Computed values

Al4SiC4 (space group P63mc), at 4.5 GPa | HSE06 | volume 10.9 Å³ per atom [experiment: Al4SiC4 (P63mc) at ambient pressure: volume 11.20 Å³/atom (298 K, diffraction)]
Pt10SnPb (space group Pmmm) | HISS | calculated band gap 0.00 eV
AlBiSSi (space group P3m1, No. 156) | mBEEF (remark: doubtful) | hole mass (harmonic mean over directions) 0.186 m_e
Co6NiTa2Ti2 (space group P3m1) | MACE-MPA-0 (machine-learned potential) | volume 13.0 Å³ per atom
Mn3Si4 (space group I4/mmm), spins ferromagnetic | WC | net magnetic moment 0.00 μB per atom
Po₃Sc₄Te (space group Pm3̄m, No. 221) | mBEEF | formation energy -0.83 eV per atom
ordered Cd₀.₃₇₅Mg₀.₆₂₅Se₀.₅Te₀.₅ (space group R3m, No. 160) | PET-OMat-S (machine-learned potential) | elastic constant C44 11.19 GPa | Poisson's ratio (Hill average) 0.345 | longitudinal speed of sound in a polycrystal 3.638 km/s | transverse speed of sound in a polycrystal 1.768 km/s | elastic Debye temperature 187.3 K
δ-titanium hydride | r2SCAN | volume 7.1 Å³ per atom [experiment: volume 7.25 Å³/atom (diffraction)]
AlB2-type ZrB2 (space group P6/mmm), +2% uniaxial strain along [0001] | SevenNet-l3i5 (machine-learned potential) | volume 10.5 Å³ per atom [experiment: unstrained ZrB2 (P6/mmm): volume 10.18 Å³/atom (diffraction)]
manganese gallium bismuth oxide (MnGa₂BiO₈) (space group Cmmm, No. 65) | PET-OMat-S (machine-learned potential) | volume 11.3 Å³ per atom
rosiaite-type nickel antimonate (space group P3̄1m, No. 162) | PBEsol | largest spin moment on one atom 1.599 μB [experiment: NiSb2O6 (P42/mnm): ordered moment 1.6 μB (for Ni, 1.5 K, neutron powder diffraction)]
CaLaAuCu (space group F-43m) | PBEsol | volume 23.5 Å³ per atom
CaMgSb2 (space group I4/mmm) | r2SCAN (remark: without LO-TO splitting) | highest zone-center phonon frequency 289 cm⁻¹
potassium iron selenide (KFeSe₂) (space group C2/c, No. 15), (001) biaxial strain, ε_∥ = +1.5%, ε_⊥ = 0 | r2SCAN | mean electron effective mass 3.32 electron masses
perovskite potassium tantalate, [110]–[001] shear strain: +0.75% | r2SCAN | energy relative to the unstrained cell 0.233 meV/atom | shear stress 0.805 GPa
silver nickel vanadium sulfide (AgNi₂VS₄) (space group P4̄2m, No. 111), biaxially strained by +1% in the (001) plane | PBEsol | mean in-plane stress, positive in tension 1.030 GPa
RhCo₃ intermetallic (space group P6̄m2, No. 187), -0.5% axial strain in the [0001] direction | CHGNet 0.3.0 (machine-learned potential) | energy relative to the unstrained cell 0.198 meV/atom | uniaxial stress, positive in tension -1.089 GPa
calcium silver chloride (CaAgCl₆) (space group R3̄m, No. 166) | r2SCAN | density 2.697 g/cm³ | mean distance to the nearest neighbour 2.496 Å | lattice constant a 10.54 Å | lattice constant c 6.920 Å | mean distance from the Ca site to its 6 nearest neighbours 2.772 Å
GeHf₃O (space group Cmcm, No. 63) | PBEsol (remark: doubtful: two programs disagree under PBEsol) | extinction coefficient at 589 nm 2.732 | extinction coefficient at 193 nm 1.883
C₄H₆N₂S₃ (space group P2₁/c, No. 14) | r2SCAN+D4 (remark: doubtful) | hole mass (harmonic mean over directions) 4.616 m_e
zirconium germanate (space group Cm, No. 8) | PBEsol | calculated smallest direct gap 3.070 eV
HfZr3VO10 (space group R3m) | SevenNet-0 (machine-learned potential) | shear modulus (Hill average) 86.60 GPa | Young's modulus (Hill average) 230.1 GPa | elastic constant C11 341.4 GPa | elastic constant C12 162.2 GPa | elastic constant C13 178.0 GPa | elastic constant C33 293.0 GPa
W₄IrPt₃ intermetallic (space group Fmm2, No. 42) | r2SCAN | longest distance from W to its first shell of neighbours 2.843 Å
ordered Sc₀.₄Ga₀.₂Al₀.₄N (space group I4̄m2, No. 119) | v2-sregTM | mean electron effective mass 0.81 electron masses